When a sheet of Ta2AgF12 (P-1) (2 layers) is calculated with HSE12s, the WF is 9.6 eV.
When B₅P₂AsSb₂(100) surface (C2, #5) (thickness t = 3.8 Å) is calculated with HSE06, the calculated E_gap is 0.0 eV.
We ran HSE06+D3(BJ) on S substituting for Cl in Hg3As2Cl2 (P-1) (1 in 10) and found that its calculated maximum gap around the Fermi energy is 0.783 eV and its calculated HOMO-LUMO energy gap ΔE_HL is 0.000 eV.
We ran r2SCAN+rVV10 on a neutral Al-on-Ge antisite (site 1 of 2) in Al2Ge2O7 (P21/m) (44-atom cell, from the pure elements) and found that its formation energy is -1.9 eV.
When Sc2SeS (P63/mmc) is calculated with SevenNet-l3i5 (machine-learned potential), the volume is 19 Å3/atom.
We ran r2SCAN on Hg substituting for Au in Ba2Pd4AuGe3 (P-4m2) (1 in 4) and found that its electronic DOS in a window of about ±0.4 eV centered on the Fermi energy is 0.495 states/eV per atom.
We ran PBEsol on Rh replacing Ga (site 1 of 2) in ε-GaSe (substitution level 1/16) (remark: doubtful) and found that its total spin magnetic moment of the cell is 0.221 μ_B and its maximum spin magnetic moment on a single atom is 0.130 μ_B.
When BaTlAs(112̄0) surface (P3m1, #156) (thickness t = 9.2 Å) is calculated with PBEsol, the CBM depth below vacuum is 2.8 eV.
When the (10-10) surface of CoPt5 (P-62m) (4.1 Å film) is calculated with PBEsol, the specific surface energy is 2.4 J/m2.
When Fe replacing In (4-fold site) in In₃S₄ (I4₁/amd, #141) (substitution level 1/12) is calculated with LDA, the electronic DOS in a window of about ±0.4 eV centered on the Fermi energy is 0.334 states/eV per atom, the degree of spin polarisation around E_F is -37.88 %, the total spin magnetic moment of the cell is 2.905 μ_B and the maximum spin magnetic moment on a single atom is 3.159 μ_B.
When InGaAl₂P₄(100) surface (I4̄2m, #121) (thickness t = 11.1 Å) is calculated with HSE06, the mean nearest-neighbour distance is 2.370 Å, the film thickness t from the outermost nuclear positions is 10.91 Å and the minimum nearest-neighbour distance is 2.262 Å.
We ran vdW-DF2 on B2 CoFe (Pm3̄m, #221) and found that its electronic DOS in a window of about ±0.4 eV centered on the Fermi energy is 0.978 states/eV per atom, its degree of spin polarisation around E_F is -68.58 % and its maximum spin magnetic moment on a single atom is 2.753 μ_B. Measurements on CoFe (Pm-3m) find an ordered moment of 2.9 μB (for Fe, ordered alloy, neutron diffraction and magnetometer).
When cubic SnO₂ (Pa3̄, #205) is calculated with DD-RSH-CAM, the calculated maximum gap around the Fermi energy is 3.602 eV and the calculated HOMO-LUMO energy gap ΔE_HL is 3.602 eV. In experiments on SnO2 (rutile, P42/mnm), the band gap is 3.8 eV (powder, UV-vis-NIR diffuse reflectance).
We ran HSE06 on Pb replacing Pt in fluorite-type PtSn₂ (substitution level 1/8) (remark: doubtful) and found that its substitution energy is 3.8 eV.
We ran HSE06 on H substituting for O (5-fold site) in CaGeO3 perovskite (Pnma) (1 in 24) and found that its calculated maximum gap around the Fermi energy is 3.748 eV and its calculated HOMO-LUMO energy gap ΔE_HL is 0.000 eV.
When a (110) slab of Nb₂IrPd (roughly 8 Å in thickness, outermost Nb sites occupied by Ta) is calculated with HSE06, the calculated E_gap is 0.0 eV.
We ran r2SCAN on a neutral vacancy on the Nb sublattice (site 1 of 2) in HfNb₂WN₂ (P4mm, #99) (24 atoms/cell) and found that its electronic DOS in a window of about ±0.4 eV centered on the Fermi energy is 0.567 states/eV per atom.
We ran HSE06 on YBiO₃ (C2/c, #15) and found that its cell length a is 10.44 Å, its unit cell dimension b is 6.247 Å and its length of lattice vector c is 10.64 Å.
We ran HSE06 on the (11-20) surface of Cd3Zn2S2Se3 (R3m) (8.2 Å film) and found that its ionization energy is 6.4 eV.
We ran r2SCAN on V₅MnRu₄ (P4/mmm, #123) and found that its electronic DOS in a window of about ±0.2 eV centered on the Fermi energy is 1.268 states/eV per atom.
We ran HSE06 on DyTlSe2 (R-3m) and found that its net magnetization is 1.2 μB/atom.
When Y₄Bi₃PS₄ (I4̄2m, #121) is calculated with r2SCAN+D3(BJ)-ATM, the volume is 24 Å3/atom.
When the (10-10) surface of Sr5Mg (P-62m) (18.2 Å film) is calculated with BLYP, the WF is 0.7 eV.
We ran HSE06 on the (100) surface of CoNi3 (Imm2) (3.7 Å film) (remark: doubtful: it includes the strain energy of another functional's geometry) and found that its specific surface energy is 1.6 J/m2.